Q: What does DFT (r2SCAN) give for CuAgIr in P3m1, No. 156 (with the lattice vectors of CoAgCu)?
A: The density of states within about 0.2 eV of the Fermi energy is 0.638 states/eV per atom.

Task: estimate the PBE+D3(BJ) result for Zr2S2SeTe in P3m1.
Answer: density of states within about 0.2 eV of the Fermi energy 0.251 states/eV per atom, orientationally averaged unscreened plasma frequency 2.213 eV, Drude ħω_p (ab-plane component) 2.665 eV, c-axis Drude plasma frequency 0.702 eV, bulk resistivity × MFP, directional mean 47.86 10⁻¹⁶ Ω m² and ρλ figure of merit for basal-plane transport 33.58 10⁻¹⁶ Ω m²

Q: What does WC give for yttrium monosulfide in Fm-3m, No. 225 (with the lattice vectors of ScS)?
A: The density of states within about 0.2 eV of the Fermi energy is 0.379 states/eV per atom and the mean carrier speed at the Fermi energy is 10.19 10⁵ m/s.

Q: What does DFT-LDA give for In2GaY2As in Amm2, No. 38?
A: The density of states within about 0.2 eV of the Fermi energy is 0.373 states/eV per atom.

Q: What does DFT (r2SCAN) give for MoWNbSi6 in Fmm2, No. 42?
A: The density of states within about 0.2 eV of the Fermi energy is 0.270 states/eV per atom.

Q: What does r2SCAN+rVV10 give for AgCoMo6 in Pm-3, No. 200 (biaxially strained by +1.6% in the (001) plane)?
A: The density of states within about 0.2 eV of the Fermi energy is 0.814 states/eV per atom, the spin polarisation near the Fermi level is -14.30 % and the maximum site-projected spin moment is 1.822 μB.

Q: What does DFT (PBE) give for TaW2MoP4 in Cm?
A: The density of states within about 0.2 eV of the Fermi energy is 0.429 states/eV per atom.

Q: What does DFT (r2SCAN) give for ZrHfAs3Se in P4mm, No. 99 (biaxially strained by +3% in the (110) plane)?
A: The density of states within about 0.2 eV of the Fermi energy is 0.176 states/eV per atom.

Q: What does DFT (PBE) give for Ni3PtSi4 in Pm, No. 6 ([100], [010] shear strain component = +2.25%)?
A: The density of states within about 0.2 eV of the Fermi energy is 0.303 states/eV per atom, the E_strained − E_unstrained is 2.121 meV/atom and the shear stress τ is 2.352 GPa.

Q: What does DFT (PBE) give for NiCoFe in P2/m, No. 10 (ε = +1.6% along [001], all other strain components zero)?
A: The density of states within about 0.2 eV of the Fermi energy is 0.834 states/eV per atom, the spin polarisation near the Fermi level is -63.34 %, the maximum site-projected spin moment is 2.675 μB, the E_strained − E_unstrained is 2.945 meV/atom and the uniaxial stress σ (positive in tension) is 5.383 GPa.

Task: estimate the DFT (PBE) result for InAlPSb in P3m1 (-2% biaxial strain in the (11-20) plane).
Answer: density of states within about 0.2 eV of the Fermi energy 0.082 states/eV per atom, E_strained − E_unstrained 6.871 meV/atom and avg. in-plane stress (+ = tension) -1.991 GPa

Task: estimate the DFT (r2SCAN) result for PtPd4Fe5 in P4/mmm, No. 123.
Answer: density of states within about 0.2 eV of the Fermi energy 0.575 states/eV per atom, spin polarisation near the Fermi level -55.78 % and maximum site-projected spin moment 3.223 μB

Task: estimate the DFT-LDA result for ZnCdCu2O4 in P4/mmm, No. 123.
Answer: density of states within about 0.2 eV of the Fermi energy 0.511 states/eV per atom

Task: estimate the DFT (PBE) result for MoW in Cmmm, No. 65.
Answer: density of states within about 0.2 eV of the Fermi energy 0.548 states/eV per atom, mean carrier speed at the Fermi energy 7.526 10⁵ m/s and relative energy E_rel (reference: P21/m structure) -0.92 meV/atom

Task: estimate the DFT (PBEsol) result for GeSi2C2Sn in Imm2, No. 44 (biaxially strained by +0.75% in the (010) plane).
Answer: density of states within about 0.2 eV of the Fermi energy 0.252 states/eV per atom, E_strained − E_unstrained 1.279 meV/atom and avg. in-plane stress (+ = tension) 1.930 GPa

Task: estimate the DFT (PBE) result for cubic NbSrO3 (ε = -1.5% along [110], all other strain components zero) (remark: doubtful).
Answer: density of states within about 0.2 eV of the Fermi energy 0.246 states/eV per atom

Task: estimate the WC result for SnNiAg2 in Pmmn, No. 59.
Answer: density of states within about 0.2 eV of the Fermi energy 0.424 states/eV per atom

Q: What does DFT (r2SCAN) give for cubic zirconium nitride?
A: The density of states within about 0.2 eV of the Fermi energy is 0.324 states/eV per atom, the mean carrier speed at the Fermi energy is 10.47 10⁵ m/s, the G_VRH is 159.7 GPa, the Young's modulus (Voigt–Reuss–Hill average) is 398.8 GPa, the C11 is 561.2 GPa and the C12 is 116.2 GPa.
Experiment gives it a shear modulus of 157 GPa (cubic rocksalt), a Young's modulus of 510 GPa (fcc), a C11 of 471 GPa (rock salt) and a C12 of 88 GPa (295 K, neutron scattering).

Q: What does DFT (PBEsol) give for HgInO in P4/mmm, No. 123?
A: The density of states within about 0.2 eV of the Fermi energy is 0.400 states/eV per atom.

Task: estimate the DFT (r2SCAN) result for GaBSb2 in P3m1, No. 156.
Answer: density of states within about 0.2 eV of the Fermi energy 0.057 states/eV per atom

Task: estimate the optB88-vdW result for Pt3Ru5 in P-6m2, No. 187 (+2.4% (0001) biaxial strain, out-of-plane dimension fixed).
Answer: density of states within about 0.2 eV of the Fermi energy 1.207 states/eV per atom

Task: estimate the DFT (PBE) result for ZnHf3 in Pmm2, No. 25.
Answer: density of states within about 0.2 eV of the Fermi energy 0.863 states/eV per atom

Task: estimate the rev-vdW-DF2 result for L12 Pt3Fe in Pm-3m.
Answer: density of states within about 0.2 eV of the Fermi energy 1.200 states/eV per atom, mean carrier speed at the Fermi energy 3.036 10⁵ m/s, spin polarisation near the Fermi level -38.20 % and maximum site-projected spin moment 3.189 μB
Experimentally, Pt3Fe (Pm-3m) has an ordered moment of 3.3 μB (Cu3Au type, for Fe, atomically ordered, neutron diffraction).

Q: What does DFT (PBE) give for Hf2Au in I4/mmm (-1.5% biaxial strain in the (001) plane)?
A: The density of states within about 0.2 eV of the Fermi energy is 0.367 states/eV per atom, the mean carrier speed at the Fermi energy is 5.055 10⁵ m/s, the E_strained − E_unstrained is 4.452 meV/atom and the avg. in-plane stress (+ = tension) is -2.354 GPa.

Task: estimate the vdW-DF result for gamma′-trinickel aluminide in Pm-3m, No. 221 (remark: doubtful: the smearing may have much effect on the result).
Answer: density of states within about 0.2 eV of the Fermi energy 1.180 states/eV per atom, mean carrier speed at the Fermi energy 2.060 10⁵ m/s, spin polarisation near the Fermi level -19.75 % and maximum site-projected spin moment 0.134 μB
In the lab, it shows an ordered moment of 0.075 μB (cubic Cu3Au type (L1_2), for Ni, magnetisation).

Q: What does DFT (r2SCAN) give for RuZrSr2O6 in I4/m, No. 87?
A: The density of states within about 0.2 eV of the Fermi energy is 0.265 states/eV per atom, the spin polarisation near the Fermi level is -100 % and the maximum site-projected spin moment is 1.492 μB.

Q: What does LDA (VWN) give for SnInAg in I4mm, No. 107 (remark: doubtful)?
A: The density of states within about 0.2 eV of the Fermi energy is 0.466 states/eV per atom and the mean carrier speed at the Fermi energy is 10.51 10⁵ m/s.

Q: What does DFT (PBEsol) give for AlAuMn6C2 in P4/mmm, No. 123 (with the lattice vectors of Mn6CuAlC2)?
A: The density of states within about 0.2 eV of the Fermi energy is 0.657 states/eV per atom, the spin polarisation near the Fermi level is -9.32 % and the maximum site-projected spin moment is 2.436 μB.

Q: What does DFT-LDA give for rutile tungsten dioxide (remark: doubtful)?
A: The density of states within about 0.2 eV of the Fermi energy is 0.258 states/eV per atom.

Task: estimate the DFT-LDA result for Cd4Se3S in Pm-3m (+2% biaxial strain in the (001) plane, other dimensions held) (remark: doubtful).
Answer: density of states within about 0.2 eV of the Fermi energy 0.197 states/eV per atom

Task: estimate the rSCAN result for SnZrReSe6 in P3m1.
Answer: density of states within about 0.2 eV of the Fermi energy 0.216 states/eV per atom, spin polarisation near the Fermi level 7.18 % and maximum site-projected spin moment 2.192 μB

Q: What does revPBE give for SnSb2S2Te2 in I-4m2, No. 119 (remark: doubtful)?
A: The density of states within about 0.2 eV of the Fermi energy is 0.350 states/eV per atom.